Q: What does PET-OMAD-S (machine-learned potential) give for PbBi (space group Pm-3m)?
A: The relative energy E_rel (reference: Cmmm structure) is 22.45 meV atom⁻¹.

Q: What does rVV10 give for hexagonal BN (+1.5% uniaxial strain along [1-100])?
A: The mean strain normal to the load axis is -0.100 %.

Task: estimate the PBEsol result for LaNi3B2 (space group P6/mmm).
Answer: atomic volume 11 Å³/atom

Q: What does r2SCAN+D3(BJ) give for NbW2MoS8 (space group Pmm2) (+3% biaxial strain in the (010) plane, other dimensions held)?
A: The DOS within ~0.4 eV of E_F is 0.211 states/eV per atom, the E_strained − E_unstrained is 27.25 meV atom⁻¹ and the mean in-plane stress (negative in compression) is 7.818 GPa.

Task: estimate the HSE06@PBE result for In3Ga2AlN6 (space group Cm) (at 12 GPa).
Answer: calculated band gap 1.9 eV

Task: estimate the MACE-MPA-0 (machine-learned potential) result for LaLuO3 (space group P3m1) (+2.4% biaxial strain in the (0001) plane, other dimensions held) (remark: without LO-TO splitting).
Answer: top zone-centre optical mode 492 cm-1

Q: What does optB86b-vdW give for CoTi (space group Pm-3m)?
A: The magnetic moment is 0.3 μ_B/atom.

Task: estimate the PBE result for Ba2MgF6 (space group P-3m1).
Answer: volumetric mass density 4.403 g cm⁻³, average distance from each atom to its closest neighbor 2.370 Å, a-axis length 4.287 Å, lattice constant c 9.784 Å and mean bond length between the Ba site and its 8 nearest neighbours 2.679 Å

Q: What does PBE give for Sc3GaN4 (space group Pm-3m) (on the lattice of Sc3InN4)?
A: The Voigt–Reuss–Hill shear modulus is 114.3 GPa, the Young's modulus E in the Hill approximation is 272.0 GPa, the second-order elastic constant C11 is 251.6 GPa, the second-order elastic constant C12 is 93.76 GPa, the second-order elastic constant C44 is 146.4 GPa and the isotropic Poisson ratio (VRH) is 0.190.

Task: estimate the PBEsol result for Hf2ZrTiO8 (space group Pmm2) (at 3 GPa).
Answer: distance from oxygen to the furthest atom in its first coordination sphere 2.573 Å and volumetric strain -1.637 %

Task: estimate the r2SCAN result for Ba2PbSn3O9 (space group P4/mmm) (at 5 GPa).
Answer: electron effective mass m* 0.25 mₑ

Task: estimate the CHGNet 0.3.0+D3(BJ) (machine-learned potential) result for portlandite (CaH2O2) (+4.5% biaxial strain in the (0001) plane).
Answer: E_strained − E_unstrained 13.00 meV atom⁻¹ and mean in-plane stress (negative in compression) 4.485 GPa

Q: What does PBE give for CaAl2Si2-type BaCd2As2 (space group P-3m1) (on the lattice of BaCd2P2)?
A: The average distance from each atom to its closest neighbor is 2.810 Å and the mean bond length between the As site and its 4 nearest neighbours is 2.733 Å.

Task: estimate the PET-MAD-S 1.6 (machine-learned potential) result for Tl3Al3P3SbAs2 (space group P31m) (at 2 GPa).
Answer: atomic volume 25 Å³/atom

Task: estimate the HSEsol result for TiSiC2 (space group P63mc).
Answer: calculated minimum direct energy gap 1.702 eV

Task: estimate the PBE result for NaSi (space group C2/c) (+2.4% biaxial strain in the (001) plane).
Answer: electron effective mass m* 0.29 mₑ

Q: What does PBE give for Pb3Zr2O7 (space group I4/mmm)?
A: The harmonic mean of the directional hole effective masses is 0.537 mₑ.

Task: estimate the LDA result for D019 Fe3Sn (space group P6_3/mmc) (spins ferromagnetic) (remark: doubtful: it includes the strain energy of another functional's geometry).
Answer: formation energy from the elements 0.1 eV atom⁻¹

Q: What does PBEsol give for In2Al2AsPSb2 (space group Pmm2) (remark: doubtful: the gap is so narrow that the bands may be crossed or inverted)?
A: The calculated minimum direct energy gap is 0.058 eV.

Q: What does r2SCAN+D3(BJ)-ATM give for MgHfSi2O7 (space group C2) (+2.4% biaxial strain in the (010) plane, other dimensions held)?
A: The E_strained − E_unstrained is 14.54 meV atom⁻¹ and the mean in-plane stress (negative in compression) is 8.037 GPa.

Task: estimate the r2SCAN result for AlTa (space group P3m1).
Answer: formation energy from the elements 0.0 eV atom⁻¹
Experimentally, AlTa (phase not stated) has a formation enthalpy of -19.2 kcal/mol, or -0.416 eV/atom (298 K).

Q: What does PBE give for Cd6SSe5 (space group P2/m)?
A: The mean bond length between the Cd site and its 6 nearest neighbours is 2.856 Å.

Task: estimate the PBEsol result for InGa2AlP4 (space group Amm2) (-1% biaxial strain in the (100) plane).
Answer: E_strained − E_unstrained 2.330 meV atom⁻¹ and mean in-plane stress (negative in compression) -1.674 GPa

Q: What does PBEsol give for VNiSi (space group F-43m)?
A: The formation energy from the elements is -0.4 eV atom⁻¹.

Task: estimate the PBEsol result for NaAg3Li4S4 (space group P-43m).
Answer: second-order elastic constant C44 18.79 GPa, isotropic Poisson ratio (VRH) 0.341, isotropic aggregate V_P 4.537 km/s, shear sound speed (polycrystalline) 2.230 km/s and elastic Debye temperature θ_D 285.5 K

Task: estimate the LDA result for TiSnSe4 (space group Cmmm).
Answer: DOS within ~0.2 eV of E_F 0.365 states/eV per atom

Q: What does PBEsol give for Pd7Se2 (space group P2_1/c) (-3.6% biaxial strain in the (010) plane, other dimensions held)?
A: The average distance from each atom to its closest neighbor is 2.419 Å, the shortest Se nearest-neighbour distance is 2.390 Å and the distance from selenium to the furthest atom in its first coordination sphere is 2.697 Å.

Q: What does PBE give for rutile VO2 (space group P4_2/mnm) (spins alternating (101) planes)?
A: The magnetic moment is 0.0 μ_B/atom.

Task: estimate the HSEsol result for AgAlSSe (space group R3m) (-1.5% biaxial strain in the (0001) plane).
Answer: calculated band gap 0.5 eV

Q: What does LDA give for WCl6 (space group Im-3m)?
A: The atomic volume is 31 Å³/atom.
Experiment gives WCl6 (R-3) a volume of 25.50 Å³/atom (diffraction).

Q: What does WC give for MgCdZnO3 (space group Imm2)?
A: The calculated band gap is 0.7 eV.

Q: What does MACE-MPA-0 (machine-learned potential) give for InGaAlSb3 (space group P3m1)?
A: The formation energy from the elements is -0.1 eV atom⁻¹.